First-principles data

NaPCO (R3m) by DFT (PBE) (remark: doubtful: it relaxed to a cell whose proportions differ from the given one's by over 8%) → energy of formation -0.5 eV per atom
SnCdZnTe3 (#156) by PET-OMAD-S (machine-learned potential) → energy of formation -0.2 eV per atom
ScMgGe (#194) by optB86b-vdW (remark: doubtful: it includes the strain energy of another functional's geometry) → energy of formation -0.5 eV per atom
AgAuS (#63) by DFT (LDA) (remark: doubtful: it relaxed to a cell whose proportions differ from the given one's by over 8%) → energy of formation 0.1 eV per atom
MgGeN2 (#156) by DFT (PBEsol) → energy of formation -0.5 eV per atom
ordered PdGe0.5Si0.5 (#123) by DFT (r2SCAN) → energy of formation -0.2 eV per atom
tetragonal PbWO4 by rSCAN → energy of formation -2.1 eV per atom [experimental value: formation enthalpy -1.937 eV/atom (298 K, Kubaschewski's thermochemical tables)]
TiWVC (#186) by DFT (PBEsol) → energy of formation -0.2 eV per atom
LiGaGe (P63mc) by PBE+D3(BJ) → energy of formation -0.3 eV per atom
HfAg2In (#225) by DFT (PBEsol) → energy of formation -0.1 eV per atom
ordered Cs0.25K0.75H (#221) by DFT (PBEsol) → energy of formation -0.2 eV per atom
Ag2CuIn (#119) by DFT (PBE) → energy of formation 0.0 eV per atom